{"formula": "Na2TlNbO4", "sg": "I-42m", "case": "-2% biaxial strain in the (001) plane", "xc": "GAM", "lowest Γ-point phonon frequency excluding acoustic modes (imaginary reported as negative) [cm^-1]": 54.22, "average ε∞": 3.526, "orientationally averaged refractive index in the long-wavelength limit": 1.878, "linear birefringence (e-ray index minus o-ray index)": -0.112}
{"formula": "Cd2AlBiO6", "sg": "R3", "xc": "PBE0+SOC", "calculated minimum vertical band gap [eV]": 2.792}
{"formula": "LaScPt₂Zn", "sg": "#119", "case": "+3% biaxial strain in the (001) plane, other dimensions held", "xc": "HSEsol", "lowest Γ-point phonon frequency excluding acoustic modes (imaginary reported as negative) [cm^-1]": 62.63}
{"formula": "Li₂TeIBr₅", "sg": "#8", "case": "-2% uniaxial strain along [100]", "xc": "PET-OMat-S+D3(BJ) (machine-learned potential)", "ΔE vs. the undeformed cell [meV/atom]": 1.261, "uniaxial stress (tension positive) [GPa]": -0.703}
{"formula": "InB₃Sb₂As₂", "sg": "#8", "xc": "PET-OMAD-S (machine-learned potential)", "atomic volume [A^3/atom]": 19}
{"formula": "HfTiRuPtSb₂", "sg": "#9", "xc": "r²SCAN", "atomic volume [A^3/atom]": 20}
{"formula": "Na2Li2CaP2", "sg": "R-3m", "case": "-1.6% uniaxial strain along [1-100]", "xc": "r²SCAN", "atomic volume [A^3/atom]": 19}
{"formula": "Mg2Cd3ZnO6", "sg": "C2", "xc": "MACE-MPA-0 (machine-learned potential)", "atomic volume [A^3/atom]": 18}
{"formula": "NbRuCo₂", "sg": "#123", "case": "+1.5% shear strain between [001] and [110]", "xc": "HSE", "density of states within about 0.2 eV of the Fermi energy [states/eV per atom]": 0.545, "mean Fermi velocity ⟨vF⟩ [10⁵ m/s]": 5.087, "ΔE vs. the undeformed cell [meV/atom]": 1.592, "shearing stress [GPa]": 2.767}
{"formula": "Rb2TaCl6", "sg": "Fm-3m", "xc": "LDA", "density of states within about 0.2 eV of the Fermi energy [states/eV per atom]": 0.831}
{"formula": "vulcanite CuTe", "xc": "optB88-vdW", "atomic volume [A^3/atom]": 25, "experimental value": "volume = 22.45 Å³/atom (diffraction)"}
{"formula": "Mg₂ZrO₄", "sg": "#55", "xc": "r²SCAN", "mass per unit volume [g/cm³]": 4.221, "avg. NN distance rNN [Å]": 2.036, "lattice parameter a [Å]": 5.149, "unit cell dimension b [Å]": 9.993, "c [Å]": 3.117, "⟨d⟩ from the Mg site to its 6 NNs [Å]": 2.157}
{"formula": "ordered Hf₀.₅Zr₀.₅STe", "sg": "#164", "case": "+0.5% biaxial strain in the (0001) plane", "xc": "r²SCAN+rVV10", "lattice parameter a [Å]": 3.813, "c [Å]": 12.70, "mass per unit volume [g/cm³]": 6.120, "avg. NN distance rNN [Å]": 2.728, "shortest Hf–neighbor distance in the first coordination shell [Å]": 2.855, "maximum first-shell Hf–neighbour separation r_max [Å]": 2.855}
{"formula": "CuAlSnSe₄", "sg": "#82", "case": "+2% biaxial strain in the (001) plane, other dimensions held", "xc": "r²SCAN", "remark": "without LO-TO splitting", "highest Γ-point phonon frequency [cm^-1]": 335}
{"formula": "AgCuIn₂Bi₂", "sg": "#22", "xc": "vdW-DF-C09", "remark": "without LO-TO splitting", "highest Γ-point phonon frequency [cm^-1]": 158}
{"formula": "ordered Al₀.₅Ga₀.₅", "sg": "#187", "xc": "HSE", "remark": "doubtful", "mean Fermi velocity ⟨vF⟩ [10⁵ m/s]": 18.28}
{"formula": "Sr₂CuZnN", "sg": "#123", "xc": "MACE-MPA-0 (machine-learned potential)", "lowest Γ-point phonon frequency excluding acoustic modes (imaginary reported as negative) [cm^-1]": 39.95}
{"formula": "Ta₂WSi₂", "sg": "#127", "xc": "PET-OMAD-S (machine-learned potential)", "heat of formation [eV/atom]": -0.5}
{"formula": "CsY₂TlS₄", "sg": "#187", "case": "on the lattice of CsY2TlSe4", "xc": "HSE", "lowest Γ-point phonon frequency excluding acoustic modes (imaginary reported as negative) [cm^-1]": 22.62}
{"formula": "Te", "sg": "#152", "xc": "PET-OMAD-S (machine-learned potential)", "atomic volume [A^3/atom]": 32, "experimental value": "volume = 33.77 Å³/atom (diffraction)"}
{"formula": "NiAs-type PtSn", "sg": "#194", "xc": "r²SCAN", "lattice parameter a [Å]": 4.136, "c [Å]": 5.477, "mass per unit volume [g/cm³]": 12.84, "avg. NN distance rNN [Å]": 2.746, "shortest Pt–neighbor distance in the first coordination shell [Å]": 2.739, "maximum first-shell Pt–neighbour separation r_max [Å]": 2.753, "experimental value": "a = 4.1, c = 5.42 Å (NiAs type), density = 13.18 g/cm³ (niggliite, nickeline group)"}
{"formula": "zinc-blende AlAs", "sg": "F-43m", "xc": "PET-OMAD-S (machine-learned potential)", "atomic volume [A^3/atom]": 23, "experimental value": "volume = 22.67 Å³/atom (diffraction)"}
{"formula": "SrScSb", "sg": "#139", "xc": "SG4", "density of states within about 0.2 eV of the Fermi energy [states/eV per atom]": 1.302, "shear modulus (VRH average) [GPa]": 28.21, "Young's modulus E in the Hill approximation [GPa]": 70.51, "elastic stiffness constant C11 [GPa]": 82.23, "elastic stiffness constant C12 [GPa]": 33.48, "elastic stiffness constant C13 [GPa]": 25.74}
{"formula": "ZrGa₂Al₃", "sg": "#115", "xc": "HSE", "density of states within about 0.4 eV of the Fermi energy [states/eV per atom]": 0.306, "highest phonon frequency at q = 0 for the cell used in the calculation [cm^-1]": 329.2}